CuAuAg4 (C2/m); MACE-MPA-0 (machine-learned potential) (remark: doubtful: the cell and its end members may not have kept one structure); energy of mixing from AuAg2 and CuAg2 in the Immm structure 13.31 meV/atom
RbAuC<sub>2</sub> (P4<sub>2</sub>/mmc); GGA-PBEsol; formation energy 0.27 eV/atom
Cd4BeTe5 (R3m), -1% uniaxial strain along [0001]; mBJ; theoretical smallest direct gap 1.914 eV
CSi<sub>4</sub> (C2/m); GFN1-xTB (tight binding); volume 17.1 Å³/atom
Rb<sub>2</sub>KInBr<sub>4</sub> (P2/m); GGA-PBEsol; static dielectric constant 10.0
CaH<sub>2</sub> (Fm-3m); GGA-PBEsol; volume 12.9 Å³/atom [experiment: CaH2 (Pnma): volume 12.25 Å³/atom (150 K, diffraction)]
In<sub>5</sub>PAs<sub>2</sub>Sb<sub>2</sub> (C2/m), sheared by +6.75% between the [001] and [010] axes; r²SCAN (remark: without LO-TO splitting); highest zone-center phonon 216 cm-1
ScAlO3 (P21/m), +1.5% biaxial strain in the (100) plane; r²SCAN; lattice constant a 5.097 Å; lattice constant b 3.284 Å; lattice constant c 7.546 Å; density 3.317 g/cm³; mean distance to the nearest neighbour 1.854 Å; shortest distance from O to its first shell of neighbours 1.759 Å [experiment: unstrained ScAlO3 (perovskite, Pnma): density 4.28 g/cm³]
La3AlO (Pm-3m); optB88-vdW; density of states within about 0.2 eV of the Fermi level 0.524 states/eV per atom
SrGeP<sub>2</sub> (I-42d); r²SCAN; volume 24.3 Å³/atom
tetragonal perovskite SrRuO<sub>3</sub> (I4/mcm); HSE; theoretical band gap 0.00 eV [experiment: SrRuO3 (phase not stated): band gap 0 eV (metallic, no gap)]
Sc<sub>8</sub>Zr<sub>2</sub>LiZn (I4/mmm); HSEsol; density of states within about 0.4 eV of the Fermi level 0.869 states/eV per atom
CuAg (P-3m1); PBEsol+SOC (remark: doubtful); mean Fermi velocity 11.31 10⁵ m/s
Cs3KAuI2Cl (Pm), on the lattice of Cs3RbAuI2Cl; HSE; theoretical smallest direct gap 4.067 eV
HgIn<sub>2</sub>Se<sub>2</sub> (R-3m); MS2; hole mass (harmonic mean over directions) 0.565 m_e
monoclinic AlNbO<sub>4</sub> (C2/m); DFT-LDA; theoretical band gap 3.74 eV
NbP (R3m); rSCAN; volume 16.1 Å³/atom
Ba4TeSe3 (R-3m); r²SCAN+D4; electron effective mass 0.41 m_e
CaSiF6 (Fm-3m), on the lattice of CaTiF6; HSE; theoretical smallest direct gap 8.967 eV
AlIn<sub>3</sub>NP<sub>2</sub>As (Pm); r²SCAN; density 4.993 g/cm³; mean distance to the nearest neighbour 2.328 Å; lattice constant a 6.488 Å; lattice constant b 3.851 Å; lattice constant c 6.956 Å; β of the conventional cell 91.58 °
Rb<sub>2</sub>HfBr<sub>6</sub> (Fm-3m); mBEEF; formation energy -1.92 eV/atom
MgCd2S3 (P3m1), -3% biaxial strain in the (0001) plane; GGA-PBEsol; energy relative to the unstrained cell 12.82 meV/atom; mean in-plane stress, positive in tension -2.894 GPa
Ca<sub>4</sub>Ir<sub>3</sub>RhAg<sub>2</sub> (Cm); MACE-MPA-0 (machine-learned potential); shear modulus (Hill average) 26.48 GPa; Young's modulus (Hill average) 71.67 GPa; highest zone-centre vibration of the computed cell 204.1 cm⁻¹; energy of mixing from Ca2Rh2Ag and Ca2Ir2Ag in the Immm structure 4.910 meV/atom; Poisson's ratio (Hill average) 0.353; longitudinal speed of sound in a polycrystal 3.816 km/s
Cd<sub>2</sub>ZnSe<sub>3</sub> (P3m1); GGA-PBEsol; volume 26.1 Å³/atom
BaTiIrIn (F-43m); r²SCAN (remark: doubtful: the gap is so narrow that the bands may be inverted); hole mass (harmonic mean over directions) 0.242 m_e
SrLa<sub>2</sub>Hg<sub>3</sub> (P4/mmm); HSEsol; volume 29.5 Å³/atom
Ni2Te (P63/mmc); HISS; density of states within about 0.2 eV of the Fermi level 0.542 states/eV per atom
TiNb (Fd-3m); r²SCAN; volume 17.5 Å³/atom
SiTe (Cmc21); HSE; theoretical smallest direct gap 1.099 eV
CsGeO<sub>6</sub>I (P312); r²SCAN; volume 16.8 Å³/atom
Ti<sub>2</sub>GaN (R-3m); PET-OMat-S (machine-learned potential); volume 13.2 Å³/atom
Pb<sub>2</sub>MgSe<sub>2</sub>Te (Immm); SevenNet-0 (machine-learned potential); lowest optical phonon at the zone centre (negative if imaginary) 38.96 cm⁻¹